Crystal & Space group & System & Theory & Atomic volume [Å³ per atom] & lab value \\
\hline
trigonal AgBi2Te4 & P-3m1 & - & r²SCAN+rVV10 & 33 & - \\
Co2TaTe2 & P21/m & - & r2SCAN meta-GGA & 21 & - \\
orthorhombic Cu3P4S3I3 & Pnma & - & r²SCAN+rVV10 & 26 & - \\
orthorhombic Mg2CdAs2 & Pcca & no spin & r2SCAN meta-GGA & 24 & - \\
trigonal Sc2CI2 & P-3c1 & - & r²SCAN+rVV10 & 24 & - \\
orthorhombic WCo2Ir & Cmcm & - & r2SCAN meta-GGA & 13 & - \\
monoclinic TaMoB2 & P21/m & - & r2SCAN meta-GGA & 11 & - \\
Ti4ZnN2 & Cmcm & - & r2SCAN meta-GGA & 12 & - \\
Co2AlP & P4/mmm & - & r2SCAN meta-GGA & 13 & - \\
cubic Mo26Sb & Im-3m & - & r2SCAN meta-GGA & 16 & - \\
tetragonal BeSb2O6 & P42/mnm & - & HSE06 hybrid DFT & 10 & - \\
tetragonal UPt5Cd2 & P4/mmm & - & r2SCAN meta-GGA & 18 & - \\
cubic VCo2Zn & Fm-3m & - & r2SCAN meta-GGA & 12 & - \\
orthorhombic CdSnF4 & Pnna & - & DFT (PBEsol) & 15 & - \\
rhombohedral NdAgO2 & R-3m & - & r2SCAN meta-GGA & 19 & - \\
cubic Ca6HfO8 & Fm-3m & - & HSE06 hybrid DFT & 14 & - \\
hexagonal Sc2Co3Si & P63/mmc & - & r2SCAN meta-GGA & 14 & volume 13.96 Å³/atom (diffraction) \\
hexagonal La17ScZn18Si18 & P-6m2 & - & r2SCAN meta-GGA & 22 & - \\
cubic Ni2GeO4 & Fd-3m & - & r²SCAN+U+rVV10 & 10 & - \\
cubic Ba26TmO26N & Fm-3m & - & DFT (PBEsol) & 20 & - \\
beta-Li3N & - & - & r2SCAN meta-GGA & 8 & Li3N (P6/mmm): volume 11.36 Å³/atom (diffraction) \\
Sc5Ti3N8 & R-3m & - & r2SCAN meta-GGA & 11 & - \\
monoclinic HfV2O7 & C2/c & - & r2SCAN meta-GGA & 17 & HfV2O7 (Pa-3): volume 16.77 Å³/atom (diffraction) \\
tetragonal BaMn3Co8Ge3As2 & P4/mmm & - & r2SCAN meta-GGA & 14 & - \\
cubic ZrTaRu2 & Fm-3m & - & r²SCAN+rVV10 & 16 & - \\
tetragonal CaFeO4 & I41/amd & - & r²SCAN+U & 14 & - \\
tetragonal Zn3Sn3As2P4 & I-42d & - & r²SCAN+rVV10 & 23 & - \\
2H-NbSe2 & - & no spin & r2SCAN meta-GGA & 23 & NbSe2 (P63/mmc): volume 21.44 Å³/atom (diffraction) \\
monoclinic HfTi2O6 & C2/m & - & r²SCAN+rVV10 & 13 & - \\
tetragonal RaHgTe2 & I4/mcm & - & r²SCAN+rVV10 & 40 & - \\
PtZn3 & I4/mmm & - & r²SCAN+rVV10 & 14 & - \\
orthorhombic Zr3AsSe & Pnma & no spin & r2SCAN meta-GGA & 20 & - \\